How well do first-principles methods describe AgCrSe2 (R3m)?

Highest zone-center phonon (calculated without LO-TO splitting). Calculations give 258.5 cm⁻¹ with PET-OMat-S (machine-learned potential), 201.2 cm⁻¹ with CHGNet 0.3.0 (machine-learned potential), 266 cm⁻¹ with r²SCAN, 264.4 cm⁻¹ with GGA-PBE and 282.4 cm⁻¹ with DFT-LDA. In the lab it is 263.7 cm⁻¹ (single crystal, in the basal plane, 14 K, infrared reflectivity).

Debye temperature. Calculations give 244 K with r²SCAN, from the elastic constants and 246 K with r²SCAN. In the lab it is 172 K (polycrystal, from elastic constants, from pulse-echo speeds of sound at room temperature).

Longitudinal speed of sound. Calculations give 4.11 km/s with r²SCAN and 4.11 km/s with r²SCAN, from the elastic constants. In the lab it is 3.651 km/s (295 K, ultrasonic pulse-echo).

Band gap. Calculations give 0.83 eV with r²SCAN, 0.35 eV with GGA-PBE, 1.25 eV with HSE, 0.21 eV with DFT-LDA, 1.32 eV with r²SCANh, 1.61 eV with G0W0 from HSE06, 0.20 eV with PBE+rVV10L+U, 0.81 eV with r²SCAN+rVV10, 1.56 eV with PBE0, 1.41 eV with GW (G0W0 from r²SCAN) and 0.27 eV with GGA-PBEsol. In the lab it is 0.5 eV (ordered layered phase, single crystal, optical conductivity from reflectivity).

Mean speed of sound. Calculations give 2.27 km/s with r²SCAN. Measurements give 2.003 km/s (295 K, Debye average of pulse-echo speeds of sound).

Net moment. Calculations give 0 μB/atom with r²SCAN, 0.75 μB/atom with PBE+U, 0.75 μB/atom with PBE0, 0.75 μB/atom with PBE+rVV10L+U, 0 μB/atom with r²SCAN+rVV10, 0.75 μB/atom with DFT-LDA, 0.75 μB/atom with GGA-PBEsol, 0 μB/atom with r²SCANh and 0.75 μB/atom with GGA-PBE. Experiment gives 0.7 μB (saturation moment per atom, hexagonal delafossite-type, polar R3m, single crystal, in a saturating field, pulsed-field magnetization).

Lattice constant a. Calculations give 3.728 Å with r²SCAN, 3.683 Å with GGA-PBEsol and 3.755 Å with GGA-PBE. Experiment gives 3.68 Å (powder X-ray diffraction).

Transverse speed of sound. Calculations give 2.03 km/s with r²SCAN and 2.03 km/s with r²SCAN, from the elastic constants. In the lab it is 1.783 km/s (295 K, ultrasonic pulse-echo).

Bulk modulus. Calculations give 75 GPa with r²SCAN+rVV10 and 71 GPa with r²SCAN. Measurements give 57.8 GPa (roughly, at room temperature, from ultrasonic speeds of sound).

Volume. Calculations give 22.09 Å³/atom with PBE+U, 21.42 Å³/atom with CHGNet 0.3.0 (machine-learned potential), 21.43 Å³/atom with GGA-PBE, 20.24 Å³/atom with GGA-PBEsol, 19.74 Å³/atom with DFT-LDA, 20.83 Å³/atom with r²SCAN+rVV10, 21.57 Å³/atom with PET-OMat-S (machine-learned potential), 21.18 Å³/atom with r²SCANh, 21.57 Å³/atom with SevenNet-l3i5 (machine-learned potential) and 21.19 Å³/atom with r²SCAN. Measurements give 20.74 Å³/atom (300 K, diffraction) and 20.66 Å³/atom (4 K, diffraction).